Calculated properties

BiK2O6Sb [R3, no. 146], -1.5% biaxial strain in the (10-10) plane by PBE0@PBE => theoretical lowest direct bandgap 3.694 eV
CdCl2, freestanding sheet by HSE06 hybrid DFT => theoretical lowest direct bandgap 5.292 eV
ordered Hf0.5Ti0.5O2 [P-421m, no. 113], +2.25% shear strain between [100] and [001] by optB88-vdW => theoretical lowest direct bandgap 2.373 eV
HfSnSSe3 [P3m1], +3% biaxial strain in the (0001) plane, other dimensions held by HSE06@PBE => theoretical lowest direct bandgap 1.794 eV
Br6K2ScTl [Fm-3m, no. 225], at 4 GPa by r2SCAN meta-GGA => theoretical lowest direct bandgap 2.438 eV
CsNaNb2O6 [P4/mmm] by DFT (PBE) => theoretical lowest direct bandgap 1.516 eV
ordered Sn0.5GeSi1.5N4 [Pm, no. 6], at 5 GPa by HSE06@PBE => theoretical lowest direct bandgap 4.226 eV
HfO6SnZn2 [R3, no. 146] by PBE0@PBE => theoretical lowest direct bandgap 5.340 eV
WMoS2Se2 [Cm], +3.6% uniaxial strain along [001] by GW (G0W0 from PBEsol) => theoretical lowest direct bandgap 1.771 eV [experiment: WMoS2Se2 (alloy, P63/mmc): optical gap = 1.74 eV (nanostructure, UV-Vis absorbance)]
Hf3N8Si3 [Imm2, no. 44] by HSE06@PBE => theoretical lowest direct bandgap 2.519 eV
zincblende CSn by LDA (VWN) => theoretical lowest direct bandgap 0.638 eV
Au2In2O3S3 [C2, no. 5], +2% biaxial strain in the (100) plane by HSE06@PBE => theoretical lowest direct bandgap 1.415 eV
HNaO [Pbcm, no. 57], +0.75% biaxial strain in the (010) plane by HSE06@PBE => theoretical lowest direct bandgap 5.165 eV
Cl2Pb, freestanding sheet, on the lattice of PbBr2 by DFT (PBEsol) => theoretical lowest direct bandgap 3.571 eV
ordered GeTe0.5Se0.5 [Pmc21, no. 26], +1.2% biaxial strain in the (001) plane by HSE06 hybrid DFT => theoretical lowest direct bandgap 1.055 eV
diopside (CaMgSi2O6) [C2/c], +2% biaxial strain in the (001) plane, other dimensions held by r2SCAN meta-GGA => theoretical lowest direct bandgap 5.851 eV
ordered W0.5Mo0.5O2 [P-6m2, no. 187], +1% biaxial strain in the (0001) plane by PBE+D3(BJ) => theoretical lowest direct bandgap 1.213 eV
cubic CsF3Pb by HSE06@PBE => theoretical lowest direct bandgap 3.966 eV
Y2O3 [Pbcn], on the lattice of In2O3 by HSE06@PBE => theoretical lowest direct bandgap 6.354 eV [experiment: unstrained Y2O3 (Ia-3): band gap = 5.7 eV]
ordered Hf0.5Zr0.5GeO4 [I-4, no. 82], +1.5% biaxial strain in the (001) plane by HSE06@PBE => theoretical lowest direct bandgap 5.944 eV
CdF3Rb [Pm-3m, no. 221], on the lattice of RbZnF3 by HSE06 hybrid DFT => theoretical lowest direct bandgap 8.718 eV
LaScTe3 [P3m1, no. 156], on the lattice of LaAlTe3 by B3PW91 => theoretical lowest direct bandgap 2.092 eV
Rb4GaVF12 [P-3m1], +3% uniaxial strain along [0001], other dimensions held by r2SCAN+D3(BJ) => theoretical lowest direct bandgap 1.194 eV
HfO8Sn3 [P-4m2, no. 115], at 16 GPa by HSE06@PBE => theoretical lowest direct bandgap 3.343 eV
zincblende SZn, -2% uniaxial strain along [111] by HSE06@PBE => theoretical lowest direct bandgap 3.342 eV [experiment: unstrained SZn (sphalerite, F-43m): band gap = 3.7 eV (0 K)]
Zn2SeTe [Pm], -2.25% biaxial strain in the (001) plane, other dimensions held by HSE06@PBE => theoretical lowest direct bandgap 1.997 eV [experiment: unstrained ZnSe0.5Te0.5 (alloy, F-43m): band gap = 2.12 eV]
ordered Zn0.5Cd0.5Se [P3m1, no. 156], +2.4% biaxial strain in the (0001) plane by r2SCAN meta-GGA => theoretical lowest direct bandgap 1.172 eV [experiment: unstrained Zn0.5Cd0.5Se (alloy, F-43m): band gap = 2.1 eV (experimental value quoted from Adachi's 2009 compilation)]
B2CS [R3m, no. 160], at 4.5 GPa by HSE06@PBE => theoretical lowest direct bandgap 4.077 eV
LaO6RbTi2 [P4/mmm, no. 123] by PBE0 => theoretical lowest direct bandgap 4.104 eV
4H-CSi, at 5 GPa by GW (G0W0 from PBEsol) => theoretical lowest direct bandgap 4.357 eV [experiment: CSi (cubic, F-43m) at ambient pressure: smallest direct gap = 6.0 eV (300 K)]
anatase-type ZrO2 [I41/amd] by HSE06@PBE => theoretical lowest direct bandgap 6.059 eV [experiment: ZrO2 (monoclinic, P21/c): smallest direct gap = 5.3 eV (electron energy loss spectroscopy)]
AsIn3P2 [P3m1, no. 156], -1.5% biaxial strain in the (0001) plane by GW (G0W0 from PBE) => theoretical lowest direct bandgap 0.857 eV